| compound | symmetry | system | lab value | functional | result |
|---|---|---|---|---|---|
| Mg4Bi2AsPO12 | Amm2 | at 6 GPa | - | DFT (PBEsol) | calculated smallest direct gap 3.666 eV |
| beta-gallium selenide | - | - | smallest direct gap = 1.97 eV (powder, diffuse reflectance) | DFT-LDA | calculated smallest direct gap 0.651 eV |
| calcium magnesium bismuth chloride (CaMgBiCl) | R-3m | - | - | GW (G₀W₀@HSE06) | calculated smallest direct gap 2.318 eV |
| sodium lithium yttrium phosphide (NaLi2YP2) | P-3m1 | - | - | DFT (PBEsol) | calculated smallest direct gap 1.290 eV |
| cesium silver carbide (CsAgC2) | P4/mmm | - | - | DFT-LDA | calculated smallest direct gap 2.013 eV |
| ZnSiO3 | P-1 | - | - | optB88-vdW | calculated smallest direct gap 3.102 eV |
| zinc silicon nitride | R-3m | +0.5% uniaxial deformation along [0001] | - | HSE06 hybrid DFT | calculated smallest direct gap 4.314 eV |
| HfTi2S6 | R-3 | - | - | DD-r²SCANH | calculated smallest direct gap 1.464 eV |
| calcite CaCO3 | R-3c | +1.5% biaxial strain in the (10-10) plane | - | HSE06 hybrid DFT | calculated smallest direct gap 7.218 eV |
| lanthanum indium sulfide (LaInS2) | R3m | - | - | SCAN0 | calculated smallest direct gap 3.680 eV |
| Au4Se4IBr3 | P1 | - | - | DD-PBE0 | calculated smallest direct gap 1.204 eV |
| SeO2 | P42/mbc | +1.5% shear strain between [110] and [001] | - | GW (G₀W₀@r²SCAN) | calculated smallest direct gap 5.827 eV |
| ordered In0.25Ga0.5Al0.25P | P-42m | - | - | DD-r²SCANH | calculated smallest direct gap 2.276 eV |
| KIrTe2 | P63/mmc | - | - | DFT (PBEsol) | calculated smallest direct gap 0.792 eV |
| Li3TaS3Te | R3m | - | - | r2SCAN meta-GGA | calculated smallest direct gap 3.169 eV |
| lanthanum oxybromide | P4/nmm | pressure: 1.5 GPa | LaOBr (P4/nmm) at ambient pressure: band gap = 5.35 eV (powder, diffuse reflectance) | WC | calculated smallest direct gap 3.582 eV |
| ordered Cd0.5Zn0.5S | R3m | uniaxially strained by -2.4% along [0001], zero transverse strain | - | r²SCAN0 | calculated smallest direct gap 3.521 eV |
| Mg3Cd4S5Se2 | R3m | in the Mg3Zn4S5Se2 lattice | - | HSE06 hybrid DFT | calculated smallest direct gap 2.917 eV |
| lanthanum scandium oxide (LaSc5O9) | Cm | -2.4% uniaxial deformation along [010] | - | HSE06 hybrid DFT | calculated smallest direct gap 4.860 eV |
| β-Si3N4 | P63/m | +3.38% shear strain between [0001] and [11-20] | unstrained Si3N4 (c (cubic), Fd-3m): band gap = 4.8 eV | HSE06 hybrid DFT | calculated smallest direct gap 6.028 eV; energy difference ΔE with respect to the unstrained lattice 4.017 meV/atom; shear stress component 3.670 GPa |
| Cu2HgSiS4 | Pc | [001], [010] shear strain component = +4.5% | - | r²SCAN+SOC | calculated smallest direct gap 1.005 eV |
| ordered Ge0.1Si0.9 | Imm2 | - | - | MS-B86bl | calculated smallest direct gap 1.066 eV |
| Hf2TiSe4S2 | C2/m | - | - | HISS | calculated smallest direct gap 1.215 eV |
| barium hafnium tin oxide (Ba4Hf3SnO12) | P4/mmm | - | - | DFT (PBEsol) | calculated smallest direct gap 3.009 eV |
| ordered AlAs0.2Sb0.8 | Imm2 | - | - | DFT (PBEsol) | calculated smallest direct gap 0.901 eV |
| InBNP | R3m | pressure: 10 GPa | - | HSEsol | calculated smallest direct gap 1.056 eV |
| PoO2 | Fm-3m | - | - | HSE06 hybrid DFT | calculated smallest direct gap 4.314 eV |
| silver copper titanium sulfide (Ag2Cu2TiS4) | I-42m | - | - | r²SCAN+SOC | calculated smallest direct gap 1.916 eV |
| potassium copper chloride (KCuCl2) | I-42d | - | - | r²SCAN+D4 | calculated smallest direct gap 1.866 eV |
| In2Ga4NP4As | P1 | +1% biaxial strain in the (100) plane, other dimensions held | - | r²SCAN+rVV10 | calculated smallest direct gap 0.526 eV |
| ScGaAl2N4 | Cm | -3% uniaxial strain along [001], other dimensions held | - | DD-RSH-CAM | calculated smallest direct gap 5.346 eV |
| Pb2CdSnSe4 | R-3m | - | - | B3LYP | calculated smallest direct gap 1.054 eV |